Computed values

Compound, Symmetry, System, observed, Method, Remark, Result
CdHg2S2Te2Zn, "P3m1, trigonal", ε_biax = -1% in the (0001) plane, -, DFT-LDA, -, E_strained − E_unstrained 1.785 meV per atom; avg. in-plane stress (+ = tension) -0.974 GPa
fcc copper, -, -, volume 11.81 Å³/atom (diffraction), DFT-LDA, -, mean atomic volume 10.9 Å³ per atom
R-phase BFO, -, uniaxial strain ε = +1% along [11-20], "unstrained BiFeO3 (R3c): volume 12.36 Å³/atom (296 K, diffraction)", MACE-MPA-0 (machine-learned potential), not the ground state, mean atomic volume 13.2 Å³ per atom
C14 Laves phase Fe2Ti, "P63/mmc, hexagonal", ε_biax = +1% in the (11-20) plane, -, GGA-PBEsol, -, net magnetization 0.36 μB per atom
RuO2 (ruthenium oxide), "P42/mnm, tetragonal", ε_biax = -2.4% in the (001) plane, -, r²SCAN, -, D(E) averaged from about 0.2 eV below to about 0.2 eV above EF 0.452 states/eV per atom
Ge4Ni2PdPt, "Pm, monoclinic", uniaxial strain ε = -2.25% along [010], -, GGA-PBEsol, -, D(E) averaged from about 0.2 eV below to about 0.2 eV above EF 0.368 states/eV per atom; E_strained − E_unstrained 2.468 meV per atom; σ_uniaxial (tensile > 0) -2.256 GPa
C3O8Sn, "C2, monoclinic", -, -, GW (G0W0@PBE), -, calculated direct band gap 5.265 eV
W3MoSe8, Pmm2, "+4.5% biaxial strain in the (010) plane, other dimensions held", -, GGA-PBE, -, calculated direct band gap 1.046 eV
B3CoCsF12, "Cm, monoclinic", -, -, PBE+U, -, formation enthalpy -3.09 eV per atom
rutile HfO2, P42/mnm, -, HfO2 (phase not stated): formation enthalpy -1140 kJ/mol (298 K), MACE-MPA-0+D3(BJ) (machine-learned potential), -, formation enthalpy -3.76 eV per atom
NbOCl3 (niobium(V) oxychloride), "P42/mnm, tetragonal", at 4.5 GPa, -, rev-vdW-DF2, -, directionally averaged hole effective mass (harmonic mean) 1.171 m0
Al2AsInSb2, "P3m1, trigonal", -, -, DFT-LDA, -, min. optical phonon freq. at Γ (imag. as negative) 36.38 cm^-1
O8Si3Sn, "C2, monoclinic", -, -, revTPSS, doubtful: it includes the strain energy of another functional's geometry, formation enthalpy -2.46 eV per atom
zinc-blende gallium antimonide, -, -, "a = 6.12 Å (zincblende, 293 K), density 5.6137 g/cm³ (single crystal, 298 K)", GGA-PBE, -, a-axis lattice constant 6.211 angstrom; volumetric mass density 5.309 g cm⁻³; average distance from each atom to its closest neighbor 2.689 angstrom
Hf2W, "Fmmm, orthorhombic", in the Nb2W lattice, -, DFT-LDA, -, D(E) averaged from about 0.2 eV below to about 0.2 eV above EF 1.250 states/eV per atom; mean Fermi velocity ⟨vF⟩ 4.155 10⁵ m/s
Co4DyFe, "P-6m2, hexagonal", ε_biax = -1% in the (0001) plane, -, GGA-PBEsol, -, calculated band-gap energy 0.00 eV
FeW, "Cmmm, orthorhombic", -, -, PBE+rVV10L, -, net magnetization 0.00 μB per atom
3C-silicon carbide, -, -, "band gap 2.2 eV (β (cubic, diamond-type))", PBE0, -, calculated band-gap energy 2.98 eV
GeSe (germanium monoselenide), -, "2D sheet, in-plane strain: +1%, biaxial", -, GGA-PBE, doubtful, valence band maximum below the vacuum level 5.53 eV
In2ScAlO4, P-3m1, -, -, PBE+U, -, calculated band-gap energy 0.00 eV
In2NP, "R3m, rhombohedral", -, -, GGA-PBE, -, volumetric mass density 5.428 g cm⁻³; average distance from each atom to its closest neighbor 2.296 angstrom; a-axis lattice constant 3.877 angstrom; lattice parameter c 19.36 angstrom; average first-shell bond length around the In site 2.344 angstrom
Ge2N2O, Cmc21, -2.4% biaxial strain in the (100) plane, "Ge2N2O (Cmc21): a = 9.312, b = 5.755, c = 5.105 Å (diffraction, on the paper's own axes)", GGA-PBE, -, a-axis lattice constant 9.559 angstrom; lattice parameter b 5.709 angstrom; lattice parameter c 5.068 angstrom; volumetric mass density 4.545 g cm⁻³; average distance from each atom to its closest neighbor 1.812 angstrom; minimum first-shell coordination distance d_min of O 1.793 angstrom
AlBi2FeO6, "R3, rhombohedral", uniaxial strain ε = +3% along [0001], -, GGA-PBEsol, not the ground state, net magnetization 0.50 μB per atom
AgNb2Ru, "P4/mmm, tetragonal", -, -, MACE-MPA-0 (machine-learned potential), -, Voigt–Reuss–Hill shear modulus 55.42 GPa; Young's modulus (Voigt–Reuss–Hill average) 147.5 GPa; elastic stiffness constant C11 235.2 GPa; elastic stiffness constant C12 104.4 GPa; elastic stiffness constant C13 108.5 GPa; elastic stiffness constant C33 200.5 GPa